| Crystal | Symmetry | System | Functional | Result | experimental value |
|---|---|---|---|---|---|
| monoclinic AlB5P6 | Cm | uniaxial strain ε = -0.8% along [100] | HSE06@PBE | theoretical Eg 1.64 eV | - |
| orthorhombic OsRuB4 | Pmm2 | -1% (001) biaxial strain | MACE-MPA-0 (machine-learned potential) | V/N 8.8 Å³/atom | - |
| trigonal ScGe2InTe5 | P3m1 | +1% (0001) biaxial strain | rVV10 | cell length a 4.321 Å; c-axis lattice parameter 17.06 Å; ρ 5.676 g/cc; ⟨dNN⟩ 2.958 Å; shortest Ge–neighbor distance in the first coordination shell 2.977 Å; longest center-to-vertex distance in the Ge coordination polyhedron 3.150 Å | - |
| rock-salt TiN | Fm-3m | -1.5% uniaxial strain along [001] | GFN1-xTB (tight binding) | V/N 9.1 Å³/atom | unstrained TiN (Fm-3m): volume 9.49 Å³/atom (diffraction) |